With r²SCAN, we obtain for CuTi2 in I4/mmm a formation enthalpy of -0.12 eV atom⁻¹. Measurements on CuTi2 (I4/mmm) find a formation enthalpy of -24.6 kJ/mol (calorimetry).
With r2SCAN+rVV10, we obtain for ThB12 in Fm-3m a density of 5.49 g/cm3, an energy above the lowest-energy combination of other phases of 22 meV per atom, a cohesive energy Ec of 6.57 eV atom⁻¹ and an electronic DOS g(EF) of 0.12 per eV per atom.
With BEEF-vdW, on RPBE's structures, we obtain for a (110) slab of ordered Ta0.25Nb0.75 in Fm-3m a BEEF-vdW oxygen adsorption energy E_ads of -2.41 eV.
Calculations on AgHg2AlSe4 in I-42m with HSE yield a calculated min. direct gap of 0.99 eV.
Calculations on BiAsTe3 in P21/m (start: r²SCAN) with G₀W₀@r2SCAN yield a minimum direct gap from r²SCAN-based G₀W₀ of 1.06 eV and an energy of the minimum direct gap above Eg in r²SCAN-based G₀W₀ of 0.20 eV.
With r²SCAN, we obtain for Mo6YGd3O24 in P1 a shear modulus μ of 29 GPa and an elastic modulus of 77 GPa.
With r2SCAN+rVV10, we obtain for Sn16In31NbS16 in P2 a shear modulus μ of 17 GPa and an elastic modulus of 45 GPa.
Calculations on C6H8N4 in Pna21 with HSE yield a calculated min. direct gap of 2.27 eV.